DFT results

compound & space group & case & measured & functional & remark & result \\
\hline
cubic Nb₃Sb₂Te₅ & I4̄3m & point defect Pb_Sb, 1 in 8 & - & B3LYP & - & calculated widest gap near the Fermi level 0.845 eV; calculated gap between filled and empty levels 0.000 eV; net spin moment of the cell 1 μB; largest spin moment on one atom 0.213 μB \\
trigonal Nb₆Mg₃O₁₁ & P3̄m1 & point defect W_Mg (6-fold site), 1 in 6 & - & DD-RSH-CAM & - & calculated widest gap near the Fermi level 0.374 eV; calculated gap between filled and empty levels 0.374 eV; net spin moment of the cell 2 μB; largest spin moment on one atom 1.699 μB \\
monoclinic V₃BaO₈ & P2₁/m & point defect La_Ba, 1 in 4 & - & PBE0 & doubtful & calculated widest gap near the Fermi level 1.993 eV \\
Pt2SSe3 & - & neutral Se vacancy (site 1 of 6) in a sheet, 36-atom cell & - & GGA-PBEsol & - & calculated widest gap near the Fermi level 0.602 eV; calculated gap between filled and empty levels 0.602 eV \\
rhombohedral AgYNa₂I₆ & R3 & neutral point defect v_I (4-fold site), 30-atom cell & - & HSE & - & calculated widest gap near the Fermi level 1.885 eV; calculated gap between filled and empty levels 1.035 eV; net spin moment of the cell 1 μB; largest spin moment on one atom 0.268 μB \\
monoclinic Zn₃Hg₂Se₂Te₃ & Cm & neutral point defect Hg_Zn (site 3 of 3), 30-atom cell & - & HISS+SOC & - & calculated widest gap near the Fermi level 0.700 eV; calculated gap between filled and empty levels 0.700 eV \\
monoclinic GaIn₃Se₂S₂ & Pm & point defect As_S (site 1 of 4), 1 in 8 & - & HSE06+D3(BJ) & - & calculated widest gap near the Fermi level 1.017 eV; calculated gap between filled and empty levels 0.000 eV \\
monoclinic AlGa₂PSb₂ & Cm & point defect Ge_Sb, 1 in 10 & - & HSE & - & calculated widest gap near the Fermi level 1.114 eV; calculated gap between filled and empty levels 0.000 eV \\
In3Ga3As4Sb2 & Pmm2 & - & - & HSE & - & calculated widest gap near the Fermi level 0.242 eV; calculated gap between filled and empty levels 0.242 eV \\
MgZn3W4O16 & P2 & neutral O vacancy (site 1 of 8), 24-atom cell & - & GGA-PBEsol & doubtful: the moment doesn't fit the electron count, so bands are partly filled on this k-mesh & calculated widest gap near the Fermi level 2.220 eV; calculated gap between filled and empty levels 0.000 eV \\
monoclinic Cd₄Se₃Te & Pm & neutral point defect Hᵢ, 32-atom cell & - & r2SCAN+D3(BJ) & - & calculated widest gap near the Fermi level 0.910 eV; calculated gap between filled and empty levels 0.000 eV \\
rhombohedral Y₄Ba₃O₉ & R3 & - & band gap = 5.59 eV (powder, diffuse reflectance) & HSE & - & calculated widest gap near the Fermi level 4.944 eV; calculated gap between filled and empty levels 4.944 eV \\
triclinic K₂AsHF₆ & P1 & - & - & DSH & - & calculated widest gap near the Fermi level 10.15 eV; calculated gap between filled and empty levels 10.15 eV \\
Ga4PAs3 & P3m1 & - & Ga4PAs3 (alloy, F-43m): band gap = 1.72 eV (film, photoluminescence) & HSE & - & calculated widest gap near the Fermi level 1.357 eV; calculated gap between filled and empty levels 1.357 eV \\
tetragonal AlZn₂AgSe₄ & I4̄2m & point defect Sb_Se, 1 in 16 & - & HSE & doubtful: a missing or small moment may come from starting with too little spin, or none & calculated widest gap near the Fermi level 1.105 eV; calculated gap between filled and empty levels 0.000 eV; net spin moment of the cell 0.000 μB; largest spin moment on one atom 0.000 μB \\
B-Nb2O5 & C2/c & La substituting for Nb, 1 in 8 & undoped Nb2O5 (phase not stated): band gap = 3.4 eV (approximate) & r2SCANh & - & calculated widest gap near the Fermi level 2.300 eV; calculated gap between filled and empty levels 2.300 eV; net spin moment of the cell 2 μB; largest spin moment on one atom 1.114 μB \\